{"formula": "W2Mo2S5Se3", "sg": "Cm, monoclinic", "xc": "HSE06+D3(BJ)", "theoretical largest gap near EF [eV]": 1.351, "theoretical energy gap between occupied and unoccupied states [eV]": 1.351}
{"formula": "strontium orthostannate", "sg": "P4_2/ncm, tetragonal", "case": "Se on the O site (site 2 of 3), 1/16 substitution", "xc": "GGA-PBEsol", "theoretical largest gap near EF [eV]": 1.674, "theoretical energy gap between occupied and unoccupied states [eV]": 1.674, "experimental value": "undoped Sr2SnO4 (Cmce): optical gap = 4.6 eV (roughly, at an unstated temperature, by optical absorption)"}
{"formula": "beryllium diphosphide", "sg": "C2/c, monoclinic", "case": "Co on the P site (site 1 of 5), 1/48 substitution", "xc": "DD-RSH-CAM", "remark": "doubtful: the step to a band edge, which was taken from another method's bands, may not hold here", "theoretical largest gap near EF [eV]": 1.417, "theoretical energy gap between occupied and unoccupied states [eV]": 1.417}
{"formula": "cuprite (copper(I) oxide)", "case": "Ru on the Cu site, 1/16 substitution", "xc": "HSE06 hybrid DFT", "theoretical largest gap near EF [eV]": 0.916, "theoretical energy gap between occupied and unoccupied states [eV]": 0.916, "total spin moment per cell [Bohr magnetons]": 3, "maximum local spin moment [Bohr magnetons]": 2.058, "experimental value": "undoped Cu2O (cuprite, Pn-3m): band gap = 2.1 eV"}
{"formula": "Mg2FeTaO6", "sg": "R3, rhombohedral", "case": "Cl on the O site (site 1 of 2), dopant: Cl, 2.38%", "xc": "HSE06 hybrid DFT", "remark": "not the ground state", "theoretical largest gap near EF [eV]": 1.473, "total spin moment per cell [Bohr magnetons]": 34, "maximum local spin moment [Bohr magnetons]": 4.137}
{"formula": "β-magnesium molybdate", "sg": "C2/m, monoclinic", "case": "Na on the Mg site (site 1 of 2), 1/8 substitution", "xc": "HSE06 hybrid DFT", "theoretical largest gap near EF [eV]": 3.095, "theoretical energy gap between occupied and unoccupied states [eV]": 1.833, "total spin moment per cell [Bohr magnetons]": 1, "maximum local spin moment [Bohr magnetons]": 0.415, "experimental value": "MgMoO4 (C2/m): optical gap = 4.97 eV (the energy at which the edge's Urbach tails converge, from 100 to 500 K, by optical absorption, on a single crystal)"}
{"formula": "BiInS3", "sg": "Pnma, orthorhombic", "xc": "GW (G₀W₀@PBE)", "theoretical largest gap near EF [eV]": 2.060, "theoretical energy gap between occupied and unoccupied states [eV]": 2.060, "experimental value": "BiInS3 (Pnma): band gap = 1.3 eV (film, 500 nm, optical absorption)"}
{"formula": "Al6Ge5", "sg": "R-3c, rhombohedral", "case": "Pd on the Al site, 1/24 substitution", "xc": "HSE06 hybrid DFT", "theoretical largest gap near EF [eV]": 0.214, "theoretical energy gap between occupied and unoccupied states [eV]": 0.000}
{"formula": "In7PAs6", "sg": "P1", "case": "Sb substituting for As (site 2 of 6), 1 in 12", "xc": "r²SCANh", "theoretical largest gap near EF [eV]": 0.580, "theoretical energy gap between occupied and unoccupied states [eV]": 0.580}
{"formula": "MgCd3STe3", "sg": "P3m1, trigonal", "case": "P on the S site, 1/4 substitution", "xc": "HSE06 hybrid DFT", "theoretical largest gap near EF [eV]": 1.702, "theoretical energy gap between occupied and unoccupied states [eV]": 0.000}
{"formula": "GeSi5", "sg": "C222, orthorhombic", "case": "neutral H interstitial, 48-atom supercell", "xc": "MS-PBEl", "theoretical largest gap near EF [eV]": 0.833, "theoretical energy gap between occupied and unoccupied states [eV]": 0.000}
{"formula": "triclinic CaGe2O5", "case": "Ga on the Ge site (site 1 of 3), 1/8 substitution", "xc": "r2SCAN meta-GGA", "theoretical largest gap near EF [eV]": 3.376, "theoretical energy gap between occupied and unoccupied states [eV]": 0.000}
{"formula": "ullmannite-type IrSbS", "xc": "DFT-LDA", "theoretical largest gap near EF [eV]": 1.448, "theoretical energy gap between occupied and unoccupied states [eV]": 1.448}
{"formula": "Cd5HgSSe5", "sg": "R3, rhombohedral", "case": "Li on the Cd site (site 2 of 3), 1/10 substitution", "xc": "HSE06 hybrid DFT", "remark": "doubtful: the run may have ended in a false, metastable or unconverged electronic or spin state", "theoretical largest gap near EF [eV]": 1.421}
{"formula": "CrPO5", "case": "Si substituting for P in a sheet, 1 in 4", "xc": "HSE06 hybrid DFT", "remark": "doubtful: differences from other cells or methods may come from unequal k-meshes, smearings or other settings", "theoretical largest gap near EF [eV]": 0.823, "theoretical energy gap between occupied and unoccupied states [eV]": 0.670, "maximum local spin moment [Bohr magnetons]": 0.912}
{"formula": "Ca3SbBr3", "sg": "Pm-3m", "case": "Si substituting for Sb, 1 in 4", "xc": "AM05", "remark": "doubtful: the moment doesn't fit the electron count, so bands are partly filled on this k-mesh", "theoretical largest gap near EF [eV]": 1.381, "theoretical energy gap between occupied and unoccupied states [eV]": 0.000}
{"formula": "CsRbTl2I4", "sg": "P2/m, monoclinic", "case": "In on the Tl site (site 1 of 2), 1/8 substitution", "xc": "BEEF-vdW", "theoretical largest gap near EF [eV]": 2.931, "theoretical energy gap between occupied and unoccupied states [eV]": 2.931}
{"formula": "rhombohedral barium bismuthate", "sg": "R-3, rhombohedral", "xc": "HSE06 hybrid DFT", "theoretical largest gap near EF [eV]": 1.007, "theoretical energy gap between occupied and unoccupied states [eV]": 1.007}
{"formula": "Ba2ZrSnO6", "sg": "Fm-3m, cubic", "case": "Pb on the Sn site, 1/4 substitution", "xc": "r²SCAN0", "theoretical largest gap near EF [eV]": 5.512, "theoretical energy gap between occupied and unoccupied states [eV]": 5.512, "experimental value": "undoped BaZr0.5Sn0.5O3 (alloy, Pm-3m): band gap = 4.2 eV (UV-vis diffuse reflectance at room temperature)"}
{"formula": "antifluorite dimagnesium carbide", "case": "Pd on the Mg site, 1/32 substitution", "xc": "HSE06 hybrid DFT", "remark": "doubtful: the run may have ended in a false, metastable or unconverged electronic or spin state", "theoretical largest gap near EF [eV]": 1.207, "theoretical energy gap between occupied and unoccupied states [eV]": 0.000, "total spin moment per cell [Bohr magnetons]": 0.249, "maximum local spin moment [Bohr magnetons]": 0.072}
{"formula": "HfSn2S3Se3", "case": "Pb on the Sn site (next to 4 S and 2 Se) in a sheet, dopant: Pb, 10%", "xc": "HSE06 hybrid DFT", "theoretical largest gap near EF [eV]": 0.980, "theoretical energy gap between occupied and unoccupied states [eV]": 0.980}
{"formula": "CsCuBr3", "sg": "I4/mmm", "case": "neutral Cu vacancy (4-fold site), 30-atom cell", "xc": "GGA-PBEsol", "remark": "doubtful: the moment doesn't fit the electron count, so bands are partly filled on this k-mesh", "theoretical largest gap near EF [eV]": 2.301, "theoretical energy gap between occupied and unoccupied states [eV]": 0.000, "experimental value": "undoped CsCuBr3 (orthorhombic, face-sharing octahedral dimers, C2221): band gap = 1.8 eV (powder, 300 K, diffuse reflectance UV-Vis)"}
{"formula": "bridgmanite (magnesium metasilicate)", "sg": "Pnma, orthorhombic", "case": "Ta on the Mg site, 1/8 substitution", "xc": "DD-RSH-CAM", "remark": "doubtful: the moment doesn't fit the electron count, so bands are partly filled on this k-mesh", "theoretical largest gap near EF [eV]": 6.255, "theoretical energy gap between occupied and unoccupied states [eV]": 0.000, "total spin moment per cell [Bohr magnetons]": 1.25, "maximum local spin moment [Bohr magnetons]": 0.941, "experimental value": "undoped MgSiO3 (enstatite, Pbca): band gap = 8.8 eV (300 K, normal-incidence specular reflectance)"}
{"formula": "orthorhombic strontium stannate", "sg": "Pnma, orthorhombic", "xc": "GW (G₀W₀@r²SCAN)", "theoretical largest gap near EF [eV]": 3.916, "theoretical energy gap between occupied and unoccupied states [eV]": 3.916, "experimental value": "band gap = 3.93 eV"}